With BEEF-vdW, we obtain for ZrSn₂S₅Se (space group P3m1) (remark: doubtful: it relaxed to a cell whose proportions differ from the given one's by over 8%) a computed minimum direct band gap of 1.096 eV.

Calculations on MnRhPtIn (space group F4̄3m) with AM05 yield a net magnetization of 1.14 μ_B/atom.

With TM, we obtain for TaNbNi (space group Fmmm) a N(E) within ~0.2 eV of EF of 1.063 states/eV per atom.

With PBEsol, we obtain for As₂O₂Se (space group I4/mmm) a N(E) within ~0.2 eV of EF of 0.065 states/eV per atom.

Calculations on Cd₂SrWO₆ (space group C2/m) with r2SCAN+D3(BJ) (remark: without LO-TO splitting) yield a highest-frequency Γ mode without LO–TO splitting of 816 1/cm.

Calculations on SrCaLa₄In₂N₂ (space group I4/mmm) with PBEsol (remark: without LO-TO splitting) yield a highest-frequency Γ mode without LO–TO splitting of 362 1/cm.

Calculations on ZrGe2 (space group Fddd) with MACE-MPA-0 (machine-learned potential) yield a formation energy per atom of -0.54 eV/atom.

Calculations on Cs₂SeS₂ (space group Cmc2₁) with r2SCAN yield a static k value of 7.4.

With optB88-vdW, we obtain for ZrCoNiZn (space group F4̄3m) a cell volume per atom of 13.9 Å³ per atom.

Calculations on FeNbF₆ (space group Fm3̄m) with LDA+U yield a net magnetization of 0.38 μ_B/atom.

Calculations on Na₂CN₂ (space group C2/m) with PBEsol yield a computed minimum direct band gap of 3.304 eV.

Calculations on CdCN₂ (space group R3̄m) with DSH yield a computed bandgap of 4.52 eV.

Calculations on Ca₂AsF (space group Pmmn) with PBEsol yield a formation energy per atom of -2.19 eV/atom.

Calculations on TiAlO₃ (space group R3̄) (under biaxial strain of +1% in the (0001) plane) with PBEsol yield a N(E) within ~0.2 eV of EF of 0.400 states/eV per atom, a spin polarisation of the electronic states near the Fermi level of 98.50 %, a largest on-site spin moment of 0.702 μ_B, an energy difference ΔE with respect to the unstrained lattice of 2.546 meV atom⁻¹ and a ⟨σ∥⟩ (tension positive) of 4.177 GPa.

Calculations on Hf₂ZnN (space group R3̄m) with r2SCAN yield a N(E) within ~0.2 eV of EF of 0.344 states/eV per atom, an average Fermi velocity of 5.103 10⁵ m/s, a polarization-averaged intraband plasma energy of 4.244 eV, a ħω_p,ab of 4.523 eV, a Drude plasma energy ħω_p along the c axis of 3.622 eV and a bulk resistivity × MFP, directional mean of 16.04 10⁻¹⁶ Ω m².

With r2SCAN, we obtain for magnesite (MgCO₃) (at a pressure of 10 GPa) a polycrystalline shear modulus in the Voigt-Reuss-Hill approximation of 89.31 GPa, an isotropic Young's modulus in the Voigt–Reuss–Hill (VRH) scheme of 227.4 GPa, a C11 of 349.9 GPa, a C12 of 112.6 GPa and a C13 of 101.9 GPa. When MgCO3 (R-3c) at ambient pressure is measured, the shear modulus is 68 GPa (Voigt-Reuss-Hill average of ultrasonic constants), the C11 is 262 GPa (Brillouin scattering), the C12 is 82.9 GPa (Brillouin spectroscopy) and the C13 is 58.8 GPa (ultrasonic). When MgCO3 (magnesite, R-3c) at ambient pressure is measured, the Young's modulus is 169.7 GPa.

Calculations on Au₂In₂TeSe₃ (space group C2) with PBEsol yield a shear sound speed (polycrystalline) of 1.245 km s⁻¹ and a Debye temperature from elastic constants of 138.2 K.

With SevenNet-l3i5 (machine-learned potential), we obtain for In₅N₂PSbAs (space group Cm) a formation energy per atom of 0.06 eV/atom.

Calculations on AuInS₂ (space group R3̄m) (uniaxial strain ∥ [0001]: +1%) with ωB97X yield a computed minimum direct band gap of 6.452 eV.

Calculations on LuAl₂Si₂ (space group P3̄m1) (under biaxial strain of -1.6% in the (0001) plane) with PBEsol yield a N(E) within ~0.2 eV of EF of 0.311 states/eV per atom, an energy difference ΔE with respect to the unstrained lattice of 4.804 meV atom⁻¹ and a ⟨σ∥⟩ (tension positive) of -2.632 GPa.

With PBE0, we obtain for Ba₂CrSbO₆ (space group Fm3̄m) (+1.5% equibiaxial strain in (111), other strain components zero) a minimum optical phonon frequency ω_min at the Γ point (imaginary modes negative) of 122.2 1/cm.

Calculations on Ba₄Hf₃PbO₁₂ (space group P4/mmm) with HSE06 yield a computed bandgap of 2.09 eV.

With LDA, we obtain for SnHfSi₂O₈ (space group C2/m) a cell volume per atom of 9.8 Å³ per atom.

Calculations on In₂CO (space group R3̄m) with r2SCAN yield a minimum optical phonon frequency ω_min at the Γ point (imaginary modes negative) of 49.64 1/cm.